Calculations on rock-salt CsF with LDA yield a volume of 24.6 Å³ per atom. In experiments on CsF (Fm-3m), the volume is 27.11 Å³/atom (diffraction).
Calculations on GaZnHf4N2 [P-6m2] with PET-OMat-S (machine-learned potential) yield an energy of formation of -1.07 eV per atom.
Calculations on ZnLaSi [P-6m2] with PBEsol yield an elastic constant C13 of 45.25 GPa, an elastic constant C33 of 121.4 GPa, an elastic constant C44 of 64.51 GPa, a Poisson's ratio (Hill average) of 0.200, a longitudinal speed of sound in a polycrystal of 5.247 km/s and a transverse speed of sound in a polycrystal of 3.212 km/s.
With r2SCAN+D3(BJ), we obtain for VClBr3 [Pmn21] (external pressure of 0.5 GPa) (remark: doubtful: the run may have ended in a false, metastable or unconverged electronic or spin state) a density of states within about 0.2 eV of the Fermi level of 0.894 states/eV per atom and a largest spin moment on one atom of 1.127 μB.